crystal, symmetry, case, experimental value, theory, remark, result
WMoCa6O12, R-3, "uniaxially strained by +3% along [11-20], zero transverse strain", -, PBEsol, -, "energy relative to the unstrained cell 6.869 meV/atom; uniaxial stress, positive in tension 5.609 GPa"
SrAl2P2, P63/mmc, -, -, LAK, -, mean electron effective mass 0.44 m_e
1T-titanium diselenide, -, "ε_[1-100] = +0.75%, uniaxial", unstrained TiSe2 (P-3m1): band gap 0.07 eV, rev-vdW-DF2, -, computed band gap 0.00 eV
Au4CdAl3Ba3, Cm, -, -, PET-MAD-S 1.6 (machine-learned potential), -, lowest optical phonon at the zone centre (negative if imaginary) 39.91 cm⁻¹
TaSn2LaO6, Fm-3m, -, -, HSE06, -, computed smallest direct gap 2.285 eV; median energy of the optical transitions 5.610 eV
In2Si2P3Br3, -, "sheet, on the lattice of Al2Si2P3Br3", -, r²SCAN, doubtful, ionization energy 5.76 eV
CuAuK4AsP, Cm, external pressure of 2 GPa, -, HSE06, -, computed band gap 1.72 eV
MgHg3CdSe5, R3m, external pressure of 1.5 GPa, -, r²SCAN, -, volume 28.0 Å³/atom
A15 SnV3, Pm-3n, "uniaxially strained by -3.6% along [111], zero transverse strain", -, HSE06, -, "density of states within about 0.2 eV of the Fermi level 0.815 states/eV per atom; energy relative to the unstrained cell 12.77 meV/atom; uniaxial stress, positive in tension -8.322 GPa"
GaAl6ScN8, P3m1, "ε_[0001] = +1.2%, uniaxial", -, DD-RSH-CAM, -, computed smallest direct gap 5.146 eV; median energy of the optical transitions 10.61 eV
PbSnPd5, P4/mmm, "ε_[001] = +0.5%, uniaxial", -, PET-MAD-S 1.6 (machine-learned potential), -, volume 18.0 Å³/atom
Al2PAs, Pmn2_1, "ε_[010] = +1.2%, uniaxial", -, PBEsol, -, mean electron effective mass 0.31 m_e
Au4B, R-3m, -, -, WC, -, density of states within about 0.2 eV of the Fermi level 0.342 states/eV per atom
N-niobium(V) oxide, -, -1.2% (001) biaxial strain, "unstrained Nb2O5 (phase not stated): density 4.568 g/cm³ (single crystal, specific gravity, crystals from hydrosulphate fusion)", HSE06, -, lattice constant a 28.31 Å; lattice constant b 3.739 Å; lattice constant c 17.66 Å; density 4.591 g/cm³; mean distance to the nearest neighbour 1.839 Å; shortest distance from O to its first shell of neighbours 1.734 Å
ZnHg2S2Se, C2, -, -, vdW-DF2, doubtful: it relaxed to a cell whose proportions differ from the given one's by over 8%, computed band gap 0.70 eV
W3Se4, R-3, -, -, MACE-MPA-0 (machine-learned potential), -, formation energy -0.35 eV/atom
NaYbO2, R-3m, -, band gap 4.5 eV (optical absorption), DSH, 4f levels left out, computed band gap 7.39 eV
CsCl-type FeCo, -, "ε_[001] = +0.8%, uniaxial", -, r²SCAN, -, "uniaxial stress, positive in tension 1.599 GPa"
LaCsTe2, P6_3/mmc, -, -, MACE-MPA-0 (machine-learned potential), without LO-TO splitting, highest zone-center phonon frequency 144 cm-1
Sn3Ge5Se8, P1, -, -, rev-vdW-DF2, -, formation energy -0.33 eV/atom
C18H12N4, P-1, at 0.5 GPa, -, HSE06+D3(BJ), -, computed band gap 2.12 eV
triclinic CaGe2O5, -, "biaxially strained by +3% in the (010) plane, cell otherwise fixed", -, PET-MAD-S 1.6 (machine-learned potential), -, "energy relative to the unstrained cell 20.63 meV/atom; mean in-plane stress, positive in tension 9.101 GPa"
Mn2PtIn3, P4/mmm, -, -, PBEsol+DMFT, -, largest lasting moment of a d shell in the paramagnet 3.487 μB; largest instantaneous moment of a d shell 3.634 μB
BaRh2Sn, P63/mmc, -, -, HSE06, -, computed band gap 0.00 eV